Simulation summary

- orthorhombic LaSi₂Ti (Pmn2₁, No. 31), -0.5% (001) biaxial strain: PBE mean density of states in a window of roughly ±0.2 eV centred on EF 0.694 states/eV per atom, E(ε) − E(0) 0.761 meV atom⁻¹, average in-plane stress (tensile positive) -1.126 GPa
- GeBi4Te7 (P-3m1), at 3 GPa: r2SCAN directionally averaged hole effective mass (harmonic mean) 0.037 m0
- rhombohedral Co₂Fe₃MnO₈ (R3̄m, No. 166): r2SCAN net magnetization 0.91 μB/atom
- NiCu2Al (F-43m): PBEsol lowest zone-centre optic mode frequency (negative when imaginary) 173.8 cm⁻¹
- ScAlSi2O7 (C2), +1.5% biaxial strain in the (100) plane, other dimensions held: SevenNet-l3i5 (machine-learned potential) E(ε) − E(0) 5.214 meV atom⁻¹, average in-plane stress (tensile positive) 5.071 GPa
- trigonal BIn₂Sb₃ (P3̄m1, No. 164), -2% (112̄0) biaxial strain: PBEsol mean density of states in a window of roughly ±0.2 eV centred on EF 0.454 states/eV per atom, average in-plane stress (tensile positive) -2.246 GPa
- andalusite (Al₂O₅Si), +1.5% uniaxial deformation along [001]: MACE-MPA-0+D3(BJ) (machine-learned potential) E(ε) − E(0) 2.002 meV atom⁻¹, longitudinal stress in uniaxial tension (+) or compression (−) 3.928 GPa
- rhombohedral GaInSeTe (R3m, No. 160), -1.2% (0001) biaxial strain: PBE+D3(BJ) (remark: without LO-TO splitting) maximum zone-center phonon frequency (no LO-TO splitting) 254 cm⁻¹
- CuTlF4 (Cmmm), at 1 GPa: PBEsol net magnetization 0.07 μB/atom
- monoclinic AlAs₂Ga₂P (C2, No. 5), +0.75% (001) biaxial strain: PBEsol directionally averaged hole effective mass (harmonic mean) 0.164 m0, E(ε) − E(0) 0.836 meV atom⁻¹, average in-plane stress (tensile positive) 0.873 GPa
- rhombohedral CaF₄Pb (R3̄m, No. 166): PW91 (remark: doubtful: it includes the strain energy of another functional's geometry) ΔEf -3.21 eV per atom
- marcasite FeS₂, +1% (001) biaxial strain: PET-OMAD-S (machine-learned potential) lowest zone-centre optic mode frequency (negative when imaginary) 201.7 cm⁻¹
- hexagonal As₂Se₃V₃ (P6̄2m, No. 189): PET-OMat-S (machine-learned potential) (remark: not the ground state) Voigt–Reuss–Hill shear modulus 23.11 GPa, polycrystalline Young's modulus (Hill) 62.24 GPa, elastic stiffness constant C11 159.4 GPa, elastic stiffness constant C12 82.51 GPa, elastic stiffness constant C13 33.25 GPa, elastic stiffness constant C33 69.33 GPa
- Mo3Mn3Pt2 (P-6m2), +2.4% uniaxial strain along [1-100], other dimensions held: PBEsol mean density of states in a window of roughly ±0.2 eV centred on EF 0.982 states/eV per atom, E(ε) − E(0) 9.156 meV atom⁻¹, longitudinal stress in uniaxial tension (+) or compression (−) 8.819 GPa
- B20 CoSi, 2 GPa: r2SCAN temperature of fusion (T_fus) 1976 K [experiment: CoSi (P213) at ambient pressure: melting point 1733 K]
- Sn2GeSi (C2/m), +3% biaxial strain in the (100) plane: HSE06 calculated band gap 0.00 eV
- monoclinic BrCsGeI₂ (Cm, No. 8): PBEsol calculated band gap 0.66 eV
- cubic Co₂GaMg₃ (Fd3̄m, No. 227): PBE calculated Eg sampled on the k-grid (possibly larger than the full-zone gap, set to 0 when less than 0.1 eV) 0.00 eV
- VWSi4 (Cmmm): PBEsol volume 13.0 Å^3/atom
- cubic Ag₃Zn (Pm3̄m, No. 221), lattice parameters set to Pt₃Zn values: rev-vdW-DF2 mean density of states in a window of roughly ±0.2 eV centred on EF 0.254 states/eV per atom, ⟨vF⟩ 12.63 10⁵ m/s
- trigonal Al₃CuNi (P3m1, No. 156): PBEsol ρ × λ parallel to the c axis 17.95 10⁻¹⁶ Ω m²
- fluorite-type H₂Lu: r2SCAN volume 10.4 Å^3/atom [experiment: volume 10.62 Å³/atom (diffraction)]
- fluorite-type Cl₂Sr (Fm3̄m, No. 225): PBEsol (remark: doubtful: two programs disagree under PBEsol) volume 27.5 Å^3/atom [experiment: volume 28.23 Å³/atom (diffraction)]
- GeS₄Sn, 2D sheet, lattice parameters set to SnGeSe₄ values: HSE06+D3(BJ) calculated band gap 1.82 eV
- PrP (Fm-3m): WC mean density of states in a window of roughly ±0.2 eV centred on EF 6.054 states/eV per atom, ⟨vF⟩ 0.359 10⁵ m/s, spin polarization near EF 97.97 %, highest spin magnetic moment among all atomic sites 1.913 μB
- tetragonal La₂O₆W (I4̄2m, No. 121), +2% biaxial (001) strain at constant perpendicular cell length: HSE06@PBE calculated direct gap Eg,dir 6.116 eV
- rhombohedral C₂ScV (R3̄m, No. 166): PET-OMat-S (machine-learned potential) lowest zone-centre optic mode frequency (negative when imaginary) 169.7 cm⁻¹
- orthorhombic FeSe (Cmme, No. 67), +0.5% (001) biaxial strain: r2SCAN mean density of states in a window of roughly ±0.4 eV centred on EF 0.349 states/eV per atom, highest spin magnetic moment among all atomic sites 2.703 μB
- MoS₈W₃, 2D sheet, in-plane uniaxial ε = -2%, ⊥ shortest lattice translation: PBEsol calculated direct gap Eg,dir 1.844 eV
- h-BN, -2% (0001) biaxial strain: rev-vdW-DF2 (remark: doubtful) directionally averaged hole effective mass (harmonic mean) 0.903 m0
- monoclinic Ge₂N₄Si (Pm, No. 6), +2% uniaxial deformation along [010]: HSE06 calculated band gap 4.52 eV
- hexagonal InN (P6̄m2, No. 187), P6̄m2 starting geometry: r²SCAN+D3(BJ) (remark: doubtful: it includes the strain energy of another functional's geometry) ΔEf 0.25 eV per atom [experiment: InN (P63mc): formation enthalpy -4.8 kcal/mol, or -0.104 eV/atom (298 K)]